First-principles data

Calculations on orthorhombic sodium magnesium ruthenium hydride Na2Mg2RuH8 (Pbam) with r²SCAN yield a one-dimensional rms displacement of Na atoms at 0 K of 0.074 Å, a one-dimensional rms displacement of Mg atoms at 0 K of 0.058 Å, a one-dimensional rms displacement of Ru atoms at 0 K of 0.037 Å and a one-dimensional rms displacement of H atoms at 0 K of 0.149 Å.
Calculations on rhombohedral magnesium manganese aluminum sulfide Mg2MnAl3S8 (R-3m) (at 300 K) with r²SCAN yield a wavenumber below which modes carry 50% of the heat in a polycrystal with 100 nm grains of 81 cm⁻¹ and a wavenumber below which modes carry 90% of the heat in a polycrystal with 100 nm grains of 227 cm⁻¹.
Calculations on MgRh6As4 (P-6m2) with r²SCAN yield a temperature coefficient of resistance (TCR) at 300 K of 0.36 % per K, a specific electrical resistance at 77 K of 13 μΩ cm, a lowest 8 nm nanowire resistivity among the three axes at 300 K of 99 μΩ cm, a current-weighted carrier mean free path ℓ (300 K) of 3.0 nm, a Drude lifetime τD at T = 300 K of 8.5 fs and a Wiedemann–Franz electronic thermal conductivity at 300 K of 9.4 W/m·K.
With r2SCAN+U, we obtain for triclinic FeZnP2O7 (P-1) a volume of 11 Å3/atom.
With r2SCAN+rVV10, we obtain for rhombohedral calcium magnesium telluride CaMgTe2 (R-3m) (at 300 K) a 100 × F_cubic/F_harmonic at classical thermal displacements of 23, a percentage contribution of four-phonon processes to the scattering of heat-carrying phonons of 12 and a percentage of κ_lat carried by phonon coherences of 4.
Calculations on orthorhombic strontium calcium fluoride Sr2CaF6 (Immm) with r²SCAN yield a heat capacity per unit mass at constant volume and 298 K of 0.611 kJ/(kg K).
With HSE06+SOC, we obtain for n-type carriers in hexagonal Ca3As2P (P-62m) a maximum PF/τ at 300 K with a Seebeck coefficient of at least 100 μV/K in magnitude of 17 ×10¹⁰ W/(m K² s).
Calculations on rhombohedral zinc iron chromium oxide Zn2FeCr3O8 (R-3m) with r2SCAN+U yield a one-dimensional rms displacement of Zn atoms at 0 K of 0.040 Å, a one-dimensional rms displacement of Fe atoms at 0 K of 0.039 Å, a one-dimensional rms displacement of Cr atoms at 0 K of 0.036 Å and a one-dimensional rms displacement of O atoms at 0 K of 0.050 Å.
With r2SCAN+rVV10, we obtain for trigonal barium manganese titanium selenide Ba2MnTiSe6 (P-3m1) (remark: has imaginary modes) a most negative phonon frequency of -24 cm⁻¹.
With r²SCAN, we obtain for orthorhombic strontium erbium oxide SrEr2O4 (Pnma) (remark: without LO-TO splitting) an ω_max(Γ) of 625 cm⁻¹.
Calculations on rhombohedral K3SbSe4 (R3c) with r2SCAN and r2SCAN+rVV10 yield an electronic dielectric constant of 4.41, an ionic dielectric constant of 2.96, a RI of 2.10, an optical birefringence of 0.020, a below-bandgap Fresnel reflectance of 0.126 and an αe of 31.9 Å³ per formula unit.
When Li2KBO3 (Pnma) is measured, the density is 2.25 g/cm³ (single crystal, calculated from the measured cell, X-ray diffraction). With r²SCAN, we obtain for orthorhombic Li2KBO3 (Pnma) an energy above the ground-state hull of 0.0 meV atom⁻¹, a cohesive energy of 5.00 eV per atom and a D_calc of 2.28 g/cc.
Experimentally, MgAl2O4 (Fd-3m) has a bulk modulus of 197 GPa (polycrystal, 294 K, impulse excitation). With r²SCAN, we obtain for MgAl2O4 spinel (Fd-3m) a pressure coefficient of the highest-frequency mode of 4.3 cm-1/GPa, a Grueneisen coefficient of the highest-lying vibrational mode of 1.13, a minimum of −∂ln ωi/∂ln V over modes with ωi ≥ 50 cm-1 of 0.24 and a B0 of 201 GPa.
Calculations on 10H-ZnS with r²SCAN yield a sum of the 0 K compliance matrix elements S11 and S12 of 6.25 1/TPa, an elastic compliance S13 at 0 K of -1.90 1/TPa and an elastic compliance S33 at 0 K of 8.06 1/TPa.
Calculations on tetragonal copper gold aluminum telluride CuAuAl2Te4 (I-4) (at 300 K) with r2SCAN+rVV10 yield a phonon thermal conductivity along the a axis of 1.5 W/m·K, a κL along b of 1.5 W/m·K and a κL,c of 1.1 W/m·K.
Calculations on mobile holes (h⁺) in monoclinic tantalum tungsten oxide Ta12WO33 (C2) with r2SCAN+SOC (remark: The holes are so heavy that they may hop rather than move in bands, which the calculation assumes) yield a Seebeck coefficient α for a doping density of 1e+18/cm³ at 900 K of 734 uV/K, a Seebeck coefficient α for a doping density of 1e+19/cm³ at 900 K of 536 uV/K, a Seebeck coefficient α for a doping density of 1e+20/cm³ at 900 K of 336 uV/K and a Seebeck coefficient α for a doping density of 1e+21/cm³ at 900 K of 118 uV/K.